Compound & Space group & System & Functional & Remark & Result & experimental value \\
\hline
FeCo$_{3}$PtNi$_{3}$ & P$\bar{4}$m2 & - & vdW-DF-cx & - & energy of formation 0.0 eV per atom & - \\
GeTiO$_{4}$ & Cmmm & at the lattice parameters of GeSiO$_{4}$ & DFT-HSE06 & - & calculated smallest direct gap 3.251 eV & - \\
TiFeCoPt & P4mm & - & SevenNet-0 (machine-learned potential) & - & volume 13 Å³ per atom & - \\
Hg$_{2}$Ga & P$\bar{6}$2m & - & r²SCAN+rVV10 & - & density of states within about 0.2 eV of the Fermi level 0.367 states/eV per atom & - \\
Ag$_{2}$Mn$_{2}$Ge$_{2}$O$_{7}$ & Ama2 & - & PBE+U & - & volume 15 Å³ per atom & - \\
Na2NbBiO6 & R-3 & - & DFT-PBEsol & - & energy of formation -1.8 eV per atom & - \\
Li$_{2}$Sr$_{2}$CTe & Pmn2$_{1}$ & +1.6% axial strain along [100] at fixed cross-section & DFT-PBEsol & - & hole mass (harmonic mean over directions) 0.447 m_e; energy relative to the unstrained cell 1.050 meV/atom; uniaxial stress, positive in tension 1.218 GPa & - \\
Tm$_{2}$NiAl$_{6}$Si$_{4}$ & R$\bar{3}$m & - & DFT-PBE & - & lattice constant a 4.100 Å; lattice constant c 50.02 Å & - \\
SnSiO$_{4}$ & C2/m & biaxially strained by +2% in the (100) plane & DFT-PBEsol & - & energy relative to the unstrained cell 2.831 meV/atom; mean in-plane stress, positive in tension 1.159 GPa & - \\
Pb$_{2}$CdI$_{6}$ & P3m1 & - & PBEsol+D3 & - & energy of formation -1.1 eV per atom & - \\
B$_{2}$NP & P$\bar{4}$m2 & ordered, space group Pm, 67% unlike pairs & DFT-r2SCAN & doubtful: it includes the strain energy of another functional's geometry & energy relative to the R3m order -25.03 meV/atom & - \\
CaGe$_{2}$ (calcium digermanide) & P6$_{3}$mc & - & DFT-r2SCAN & - & bulk modulus 56 GPa & - \\
Cd2In & I4/mmm & - & DFT-PBEsol & - & density of states within about 0.2 eV of the Fermi level 0.356 states/eV per atom; mean Fermi velocity 12.11 10⁵ m/s & - \\
GeSi$_{4}$C$_{5}$ & P3m1 & - & HSE06@PBE & - & calculated smallest direct gap 3.896 eV & - \\
BaCaZr2O6 & P4/mmm & on the lattice of BaSrZr2O6 & LAK & - & mean electron mass 0.55 electron masses & - \\
LaTe$_{2}$ (lanthanum ditelluride) & Pa$\bar{3}$ & - & DFT (LDA) & doubtful: it includes the strain energy of another functional's geometry & energy relative to the P4/nmm structure 432.2 meV/atom & - \\
KLuHf2O6 & Pmm2 & - & MACE-MPA-0 (machine-learned potential) & without LO-TO splitting & top optical phonon 746 cm⁻¹ & - \\
PbCl2 & - & sheet, +4.5% biaxial strain in its plane & WC & - & electron affinity 4.3 eV & - \\
CsCaI2Br & Pmmm & -1% biaxial strain in the (001) plane & DFT-PBEsol & without LO-TO splitting & top optical phonon 244 cm⁻¹ & - \\
SiPCl & P1 & -1.6% uniaxial strain along [001] & PBE+D3(BJ) & doubtful: it relaxed to a cell whose proportions differ from the given one's by over 8% & calculated band gap 0.7 eV & - \\
Hf$_{2}$NiCu & Amm2 & biaxially strained by +0.5% in the (001) plane & DFT-PBEsol & doubtful & mean in-plane stress, positive in tension 1.044 GPa & - \\
Al$_{2}$B$_{2}$N$_{3}$Sb & Amm2 & - & PET-OMAD-S (machine-learned potential) & - & volume 14 Å³ per atom & - \\
Al$_{7}$P$_{4}$As$_{3}$ & R3m & ordered, space group R3m, 29% unlike pairs & DFT (LDA) & doubtful: it includes the strain energy of another functional's geometry & energy of formation -0.5 eV per atom & - \\
SiC & P63/mmc & - & DFT-PBEsol & - & volume 8 Å³ per atom & SiC (R3m): volume 10.36 Å³/atom (diffraction) \\